Simulation summary

crystal  space group  system  functional  remark  result  lab value
In4GaAlP6  Pm  neutral antisite Al on the P sublattice (next to 1 Ga and 3 In), 24-atom supercell, referenced to the pure elements  PBE  doubtful  E_form 2.35 eV  -
CoAg (11-20)  P-6m2  9.3 Å thick film  PBE  -  net magnetic moment μ 0.88 μB/atom  -
HZO  P2_1/m  F incorporated on the O sublattice (site 3 of 4), dopant: F, 12.5%  r²SCAN  -  total magnetic moment per cell 1 μ_B; largest atomic spin magnetic moment 0.352 μ_B  -
PbSnS2  C2/m  -  PBEsol  -  length of lattice vector a 13.02 Å; length of lattice vector b 5.824 Å; c-axis lattice parameter 8.254 Å; D_calc 6.547 g cm⁻³; mean NN distance 2.883 Å; interaxial angle β in the conventional cell 108.5 °  PbSnS2 (teallite, Pnma): density = 6.36 g/cm³ (measured on mineral)
GaVC2 (11-20)  P6_3mc  8.2 Å thick film  PBEsol  -  electron affinity χ 3.96 eV  -
GeSSe  C2  neutral antisite Se on the S sublattice, 36-atom supercell  PBEsol  -  average outward movement of the atoms coordinating the defect site 0.043 Å; maximum displacement of a host atom from its unrelaxed position 0.068 Å  -
Ga2SeS  P6_3mc  2D sheet, 2 ML  HSE06@PBE  -  computed energy gap 2.48 eV  -
tetragonal BiOBr  P4/nmm  neutral O interstitial, 24-atom cell, from the pure elements  rSCAN  doubtful: it includes the strain energy of another functional's geometry  E_form 0.86 eV  -
rock-salt thorium monoantimonide  -  -  PBEsol  -  density of states N(E) averaged over approximately EF ± 0.2 eV 0.732 states/eV per atom; mean carrier speed at the Fermi energy 6.032 10⁵ m/s  -
Nb3VSe4Te4  P3m1  I incorporated on the Te sublattice (site 3 of 4), dopant: I, 25%  PBE+D3(BJ)  -  density of states N(E) averaged over approximately EF ± 0.4 eV 0.567 states/eV per atom; spin polarization P close to the Fermi level -4.98 %; total magnetic moment per cell 0.857 μ_B; largest atomic spin magnetic moment 0.805 μ_B  -
GeHf3Sn2N8  Pm  -  r²SCAN  -  computed energy gap 1.41 eV  -
Ta2O5  Cmmm  (010) surface, 19.5 Å film  HSE06@PBE  -  computed energy gap 2.78 eV  bulk Ta2O5 (Amm2): band gap = 4.0 eV (powder, diffuse reflectance)
WMoSTe3  P3m1  neutral antisite W on the Te sublattice (site 2 of 3), 24-atom supercell  rev-vdW-DF2  -  average outward movement of the atoms coordinating the defect site -0.184 Å; maximum displacement of a host atom from its unrelaxed position 0.212 Å  -
B2 WMo  Pm-3m  -  PBEsol  -  length of lattice vector a 3.143 Å; D_calc 14.97 g cm⁻³; mean NN distance 2.722 Å; shortest interatomic distance d_min 2.722 Å  -
CuZnS2  Pmc2_1  -  MACE-MPA-0 (machine-learned potential)  -  average volume per atom 19.2 A^3/atom  -
LaAl6  P4/nbm  Zr incorporated on the La sublattice, 1 out of 4  r²SCAN  -  length of lattice vector a 5.912 Å; c-axis lattice parameter 7.915 Å; average distance from the dopant site to its 12 nearest neighbors 3.152 Å; ΔV/V (per-atom volumes) -3.689 %  -
GaTeCl  -  2D sheet  LDA  -  ionization potential (IP) 6.51 eV  -
Mg6CdO7  R-3m  Cl substituting for O (site 1 of 4), 4.76% Cl  PBEsol  doubtful  total magnetic moment per cell 0.118 μ_B; largest atomic spin magnetic moment 0.009 μ_B  -
W2Mo2S7Se  P3m1  Bi incorporated on the Se sublattice, 1 out of 4  PBE+D3(BJ)  -  energy of substitution 2.12 eV  -
Ta3Ga2  P4/mbm  (100) surface, 10.3 Å film  PBE  -  density of states N(E) averaged over approximately EF ± 0.2 eV 0.665 states/eV per atom  -
Ag2ClI  P4mm  -  PBE+D3(BJ)  -  computed energy gap 1.26 eV  -
gallium selenide  -  2D sheet  HSE06  -  ionization potential (IP) 6.36 eV  -
InS  R3m  sheet, 4 layers  PBE+D3(BJ)  -  computed minimum direct band gap 1.049 eV  bulk InS (β, orthorhombic): smallest direct gap = 2.58 eV
NbWS4  -  Ta incorporated on the Nb sublattice in a sheet, 1 out of 6  PBEsol  -  length of lattice vector a 3.234 Å; length of lattice vector b 5.616 Å; thickness between the outermost atoms 3.126 Å; average distance from the dopant site to its 6 nearest neighbors 2.441 Å; ΔA_atom/A_atom -0.034 %  -
Ta2Se  P4/nmm  Ti substituting for Ta (8-fold site), 1 in 16  MACE-MPA-0 (machine-learned potential)  doubtful: it includes the strain energy of another functional's geometry  energy of substitution -0.95 eV  -
Hf2TaTiSi8  Pm  -  PET-MAD-S 1.6 (machine-learned potential)  -  Hill shear modulus 95.35 GPa; VRH-averaged elastic modulus E 232.3 GPa; highest Γ-point phonon frequency of the simulation cell 447.8 cm^-1; enthalpy of mixing ΔH_mix from the P21/m end members HfTiSi4 and HfTaSi4 -2.487 meV per atom  -
Hf4CN3  Pm-3m  Zr incorporated on the Hf sublattice (next to 2 C and 4 N), 1 out of 16  r²SCAN  -  density of states N(E) averaged over approximately EF ± 0.4 eV 0.269 states/eV per atom  -
indium antimonide-I (110)  -  9.3 Å thick film  r²SCAN  -  E_surf 0.43 J/m^2  -
Al3PAs2  I-4m2  -  PBE  -  incompressibility 72 GPa  -
aluminum oxide  R-3  neutral missing Al atom (site 2 of 3), 40-atom cell, Al-rich growth conditions  PBE  -  E_form 12.22 eV  -
HfZrCl8  P2  -  PBE+D3(BJ)  -  low-frequency dielectric constant 5.9  -
Li5TaO5  C2/m  neutral interstitial Ta, 33-atom supercell, referenced to the pure elements  PBEsol  -  E_form 4.74 eV  -